First-principles data

[r²SCAN+rVV10] AgFe2AlTe4 in I-42m, (102) facet: ionization energy = 4.99 eV
[r2SCAN meta-GGA] Ca3Ni7B2 in P63/mmc: V/N = 13.2 Å^3/atom [measured: Ca3Ni7B2 (R-3m): volume = 13.71 Å³/atom (diffraction)]
[r2SCAN meta-GGA] ferroelectric RbH2PO4: V/N = 13.3 Å^3/atom [measured: volume = 13.04 Å³/atom (diffraction)]
[r²SCAN+DMFT at 600 K with a fixed double counting] FeZn in P4/mmm: relative DMFT spectral weight of the magnetic ions at the poorer gap edge (taken as 0 for no gap or a gap set by a wide band) = 0.00 %, mean persistent Fe moment (DMFT) = 1.81 Bohr magnetons
[r2SCAN meta-GGA] LiCa6Ni2 in Immm: calculated density = 2.25 g/cm3, energy above the convex hull of competing phases = 34 meV per atom, cohesive energy E_c = 2.63 eV atom⁻¹, DOS(E_F) = 0.70 per eV per atom
[HSE06 hybrid DFT] ferroelectric LiNbO3: calculated min. direct gap = 5.18 eV, calculated density = 4.66 g/cm3, energy above the convex hull of competing phases = -27 meV per atom [measured: smallest direct gap = 4.0 eV (single crystal, 298 K, direct transition), density = 4.64 g/cm³ (trigonal 3m, single crystal)]
[r²SCAN+rVV10] TiP-type HfAs in P63/mmc, (20-21) surface: surface formation energy = 1.55 J/m^2
[derived from diffusion Monte Carlo on cohesion (with LDA's fixed nodes) and from the RPA on formation and cohesion (on r²SCAN's orbitals)] SrAl2As2O7 in R-3: RPA underestimation of the cohesive energy = 0.26 eV atom⁻¹
[r²SCAN+rVV10] K3Au3Sb2 in R-3m: calculated E_gap = 1.12 eV
[r2SCAN meta-GGA] Na2MnTiS4 in P2/m, (111) facet: ionization energy = 4.29 eV
[HSE06 hybrid DFT] chalcopyrite ZnSiN2: calculated min. direct gap = 4.77 eV
[the relaxation of a second structure type (r²SCAN)] CoScTe in F-43m: ΔE_g (DFT, original → PbFCl-type structure) = -1.05 eV, volume change on transformation to the PbFCl-type structure = -1.0 %
[r²SCAN+rVV10] CsMgI3 in P63/mmc: shear modulus G = 5 GPa, Young modulus = 13 GPa
[r2SCAN meta-GGA] Dy2CuGe4O12 in P-1: ΔH_f = -2.29 eV atom⁻¹
[r2SCAN meta-GGA] SrAl2SiO3N2 in P212121: high-frequency dielectric constant = 3.28, lowest optical phonon frequency at Γ = 78 cm-1, ω_max(Γ) with LO–TO splitting = 1035 cm-1
[r2SCAN meta-GGA] Ba2BN2Br in R-3m: ΔH_f = -1.60 eV atom⁻¹
[r2SCAN meta-GGA] MgSiAsP in Cc: shear modulus G = 35 GPa, Young modulus = 90 GPa
[derived from r²SCAN and from AFQMC on cohesion (with the RPA's size correction)] β-NaFeO2-type MgSiN2: AFQMC cohesive energy density = 0.508 eV/Å³
[r²SCAN+rVV10] CdSnSb2 in I-42d: ΔH_f = -0.05 eV atom⁻¹
[r²SCAN+U] FeAl2O4 in Imma: shear modulus G = 102 GPa, Young modulus = 264 GPa [measured: FeAl2O4 (hercynite spinel, Fd-3m): shear modulus = 84 GPa]
[UppASD on a fit to orders in HSE06] BaSrFe4O8 in P-31m: Néel temperature used in the spin-dynamics simulation = 726 K, maximum magnon frequency ν_max (T = 300 K) = 28.8 THz, linewidth of the highest spin-wave mode at T = 300 K = 2.0 THz
[r²SCAN+rVV10] Sn5Se6 in C2/m: ΔH_f = -0.38 eV atom⁻¹
[r2SCAN meta-GGA] spinel HgCr2S4, (311) facet (remark: may be polar): surface formation energy = 0.78 J/m^2
[r2SCAN meta-GGA] Y2IrCu in P21/m: reaction energy for release of solid Y = 0.67 eV per Y atom